BiVP2Br2 [Pm] was studied in PBE+D3(BJ) (remark: doubtful), where its density of states N(E) averaged over approximately EF ± 0.2 eV equals 0.327 states/eV per atom and its near-EF spin polarization equals 59.99 %.

Nb1 S3 Se1 W1 [No. 1] was studied in vdW-DF-cx, where its density of states N(E) averaged over approximately EF ± 0.4 eV equals 0.471 states/eV per atom.

A15 Mo3Al [Pm-3n] was studied in LDA, where its volume equals 14.7 Å^3/atom.

Within PBE, Mg4SnSi [P4/mmm] is found to have an a of 4.643 Å, a c of 6.622 Å, a mass per unit volume of 2.839 g/cm³, an average nearest-neighbor distance of 2.822 Å and a Sn–neighbour distance averaged over the 8 closest atoms of 2.897 Å.

Oxygen-site phosphorus (P_O) (4-fold site) in M'-type yttrium orthotantalate (dopant: P, 6.25%) was studied in HSE06@PBE (remark: doubtful), where its calculated largest gap near EF equals 1.625 eV and its net magnetic moment of the simulation cell (spin only) equals 1 Bohr magnetons. When YTaO4 (P2/c) is measured, the optical gap is 5.1 eV (at an unstated temperature, from absorption and luminescence, on a powder).

rutile TiO2 [P42/mnm] was studied in PBE (remark: doubtful: it includes the strain energy of another functional's geometry), where its formation energy from the elements equals -2.99 eV/atom. Experimentally, TiO2 (P42/mnm) has a formation enthalpy of -945 kJ/mol (rutile, 298 K).

the Mn1 Rh1 S4 (010) surface [No. 14] (d_slab = 8.2 Å) was studied in PET-OMat-S (machine-learned potential), where its E_surf equals 0.80 J/m².

the C1 Hf1 N2 Zr2 (001) surface [No. 71] (d_slab = 14.7 Å) was studied in PBE, where its work function equals 2.43 eV.